First-principles data

Within WC, a (010) slab of La2ScTiO6 [P21/c] (11.3 Å thin film) is found to have a net moment of 0.10 μB/atom.
Within SCAN+rVV10, a substitutional Sb impurity at the Sn site in Sn2Si3C2Ge3 [C2] (on 1 of 6 sublattice sites) (remark: doubtful: it includes the strain energy of another functional's geometry) is found to have a substitution energy of 0.60 eV.
A neutral vacant As site (site 5 of 7) in InGa5AlAs7 [R3m] (42-atom cell, μ_i = μ_i(pure element)) was studied in TM (remark: doubtful: it includes the strain energy of another functional's geometry), where its defect formation energy equals 1.69 eV.
Ta4Ru3Al [P4/mmm] was studied in PBEsol, where its elastic constant C33 equals 276.2 GPa, its elastic constant C44 equals 70.99 GPa, its Poisson's ratio (Hill average) equals 0.352, its longitudinal speed of sound in a polycrystal equals 4.723 km/s, its transverse speed of sound in a polycrystal equals 2.258 km/s and its elastic Debye temperature equals 300.9 K.
Au2Zn3 [Fdd2] was studied in mBEEF, where its calculated band gap equals 0.00 eV.
Fe2PtCo6 [C2/m] was studied in PBEsol+DMFT, where its largest lasting moment of a d shell in the paramagnet equals 1.910 μB and its largest instantaneous moment of a d shell equals 2.435 μB.
Within PBEsol, a substitutional As impurity at the N site (site 1 of 2) in Nb3CN2 [P21] (on 1 of 8 sublattice sites) is found to have a substitution energy of 4.83 eV.
Within PBEsol+D3(BJ), a (110) slab of CdHg2Se2Te [Cmc21] (19.8 Å thin film) is found to have a calculated smallest direct gap of 0.318 eV.
Within r2SCAN, Ga2Se2Te [I41md] is found to have a calculated widest gap near the Fermi level of 2.097 eV and a calculated gap between filled and empty levels of 2.097 eV.
YAu2 [I4/mmm] was studied in HSE06 (remark: doubtful: it includes the strain energy of another functional's geometry), where its energy of formation equals -0.90 eV/atom. In experiments on YAu2 (I4/mmm), the formation enthalpy is -253.8 kJ/mol (high-temperature direct synthesis calorimetry).
Within r2SCAN, a neutral vacant Pt site (next to 4 Ni, 4 Pt and 4 V) in V3Pt4Ni [Pmmm] (32 atoms per supercell) is found to have a density of states within about 0.4 eV of the Fermi level of 0.994 states/eV per atom.
The (001) surface of Ti3MoPt [Cmcm] (6.6 Å film) was studied in LDA (remark: doubtful: it includes the strain energy of another functional's geometry), where its surface energy equals 2.63 J/m2.